DFT results

Task: estimate the SevenNet-0+D3(BJ) (machine-learned potential) result for InGaS2 [P-6m2, hexagonal] (remark: without LO-TO splitting).
Answer: highest-frequency Γ mode without LO–TO splitting 320 cm⁻¹

Q: What does PBE give for L10 NiZn [P4/mmm, tetragonal] (ε_biax = +3% in the (001) plane) (remark: without LO-TO splitting)?
A: The highest-frequency Γ mode without LO–TO splitting is 239 cm⁻¹.

Q: What does PBE+D3(BJ) give for HfZrS2Se2 [P-3m1, trigonal] (uniaxial [1-100] strain of +2%) (remark: without LO-TO splitting)?
A: The highest-frequency Γ mode without LO–TO splitting is 321 cm⁻¹.

Q: What does PBEsol give for B1 ScAs (remark: without LO-TO splitting)?
A: The highest-frequency Γ mode without LO–TO splitting is 248 cm⁻¹.

Task: estimate the SevenNet-l3i5 (machine-learned potential) result for CaSnZr2Se6 [P4/mmm, tetragonal] (remark: without LO-TO splitting).
Answer: highest-frequency Γ mode without LO–TO splitting 244 cm⁻¹

Q: What does LDA give for zinc-blende GaAs [F-43m] (remark: without LO-TO splitting)?
A: The highest-frequency Γ mode without LO–TO splitting is 272 cm⁻¹.
In experiments on it, the highest zone-centre phonon is 268.2 cm⁻¹ (far-infrared ellipsometry).

Task: estimate the LDA result for MgGeN2 [P3m1, trigonal] (remark: without LO-TO splitting).
Answer: highest-frequency Γ mode without LO–TO splitting 821 cm⁻¹

Q: What does PBE give for a sheet of BiSbSeTe2 (+2% biaxial strain in its plane) (remark: without LO-TO splitting)?
A: The highest-frequency Γ mode without LO–TO splitting is 165 cm⁻¹.

Task: estimate the EAM (force field) result for B2 AuMg (uniaxial [001] strain of +3.6%, laterally clamped) (remark: without LO-TO splitting).
Answer: highest-frequency Γ mode without LO–TO splitting 244 cm⁻¹

Q: What does PET-MAD-S 1.6 (machine-learned potential) give for hexagonal WC (remark: without LO-TO splitting)?
A: The highest-frequency Γ mode without LO–TO splitting is 591 cm⁻¹.

Task: estimate the MACE-MPA-0 (machine-learned potential) result for AuTlTe2 [I-4m2, tetragonal] (remark: without LO-TO splitting).
Answer: highest-frequency Γ mode without LO–TO splitting 112 cm⁻¹

Q: What does PET-MAD-S 1.6 (machine-learned potential) give for β-Sn3N4 [P63/m] (remark: without LO-TO splitting)?
A: The highest-frequency Γ mode without LO–TO splitting is 756 cm⁻¹.

Task: estimate the SevenNet-l3i5 (machine-learned potential) result for LiAlO2 [Cmmm] (on the lattice of LiGaO2) (remark: without LO-TO splitting).
Answer: highest-frequency Γ mode without LO–TO splitting 676 cm⁻¹

Task: estimate the PET-OMat-S (machine-learned potential) result for HfTaNbN3 [Imm2] (remark: without LO-TO splitting).
Answer: highest-frequency Γ mode without LO–TO splitting 594 cm⁻¹

Q: What does MACE-MPA-0 (machine-learned potential) give for NiAu2CdZn4 [R-3m] (remark: without LO-TO splitting)?
A: The highest-frequency Γ mode without LO–TO splitting is 175 cm⁻¹.

Q: What does PBEsol give for InGa2Sb3 [I-4m2] (+2.4% biaxial strain in the (100) plane, other dimensions held) (remark: without LO-TO splitting)?
A: The highest-frequency Γ mode without LO–TO splitting is 199 cm⁻¹.